| Compound | Symmetry | System | Theory | Volume [Å³/atom] | experiment |
|---|---|---|---|---|---|
| Co2Sc2Se5 | Cm | - | r2SCAN+rVV10 | 22.5 | - |
| PtGa<sub>2</sub>S<sub>4</sub> | C2/m, No. 12 | without spin polarization | r2SCAN+rVV10 | 20.3 | - |
| MgTa<sub>2</sub>Mn | P4/nmm, No. 129 | - | DFT-r2SCAN | 17.2 | - |
| Cm<sub>2</sub>Zr<sub>2</sub>O<sub>7</sub> | Fd-3m, No. 227 | - | DFT-r2SCAN | 13.8 | - |
| CsK<sub>2</sub>Si<sub>2</sub>NH<sub>4</sub>F<sub>20</sub> | P2<sub>1</sub>, No. 4 | - | DFT-r2SCAN | 14.4 | - |
| Ba<sub>2</sub>GeSiP<sub>4</sub> | P2<sub>1</sub>/m, No. 11 | - | DFT-r2SCAN | 25.2 | - |
| CaTiO3 | R3c | - | DFT-r2SCAN | 11.3 | CaTiO3 (Pnma): volume 11.17 Å³/atom (diffraction) |
| Fe<sub>3</sub>Ge | I4/mmm, No. 139 | - | DFT-r2SCAN | 12.2 | Fe3Ge (P63/mmc): volume 12.21 Å³/atom (diffraction) |
| Ni<sub>4</sub>PtCu | Amm2, No. 38 | - | DFT-r2SCAN | 11.6 | - |
| orthorhombic Bi2Se3 | Pnma | - | r2SCAN+D4 | 28.8 | volume 28.11 Å³/atom (diffraction) |
| Pd<sub>5</sub>As<sub>3</sub> | C2, No. 5 | - | r2SCAN+rVV10 | 16.2 | - |
| LaRuF<sub>7</sub> | P-1, No. 2 | - | r2SCAN+rVV10 | 13.5 | - |
| CaV<sub>4</sub>CoInSi | Pmma, No. 51 | - | DFT-r2SCAN | 17.2 | - |
| Pd3InSi4 | P21/m | - | DFT-r2SCAN | 17.9 | - |
| WNi<sub>3</sub>Cu<sub>2</sub> | Amm2, No. 38 | - | DFT-r2SCAN | 11.6 | - |
| Sr2Y2Se5 | Pnma | - | DFT-r2SCAN | 28.8 | - |
| Ge<sub>2</sub>S<sub>3</sub> | R-3, No. 148 | - | r2SCAN+rVV10 | 24.3 | - |
| Cu<sub>2</sub>Se<sub>3</sub> | R-3m, No. 166 | - | r2SCAN+rVV10 | 20.0 | - |
| Mg<sub>2</sub>Cr<sub>2</sub>S<sub>5</sub> | Pmc2<sub>1</sub>, No. 26 | - | r2SCAN+rVV10 | 18.2 | - |
| TlRuO<sub>4</sub> | P2<sub>1</sub>/c, No. 14 | - | DFT-r2SCAN | 12.2 | - |
| LiCuMn3Se4 | P-43m | - | DFT-r2SCAN | 21.9 | - |
| yttrium sesquisulfide (Y<sub>2</sub>S<sub>3</sub>) | P-4m2, No. 115 | - | r2SCAN+rVV10 | 22.2 | Y2S3 (P21/m): volume 23.57 Å³/atom (293 K, diffraction) |
| Ca<sub>4</sub>V<sub>3</sub>O<sub>7</sub> | R-3, No. 148 | - | r2SCAN+U | 11.9 | - |
| SrGePN3 | C2/m | - | DFT-r2SCAN | 16.1 | - |
| GeV2O7 | R-3c | - | r2SCAN+rVV10 | 14.9 | - |
| Ti<sub>2</sub>(CN<sub>2</sub>)<sub>3</sub> | R-3c, No. 167 | - | DFT-r2SCAN | 11.7 | - |
| LaScC2 | Pm | - | r2SCAN+rVV10 | 17.5 | - |
| hexagonal FeMoO3 | P63/mmc, No. 194 | - | r2SCAN+U | 11.5 | - |
| Cu<sub>2</sub>NiWS<sub>5</sub> | P2<sub>1</sub>/m, No. 11 | - | HSE06+D3 | 15.6 | - |
| Ni<sub>6</sub>TeO<sub>6</sub>F<sub>6</sub> | R-3, No. 148 | - | DFT-r2SCAN | 12.0 | - |
| SmRu<sub>2</sub>Al<sub>2</sub>B | P4/mmm, No. 123 | - | DFT-r2SCAN | 16.1 | - |
| Hf<sub>5</sub>Fe<sub>2</sub>Cu | P3m1, No. 156 | - | DFT-r2SCAN | 17.8 | - |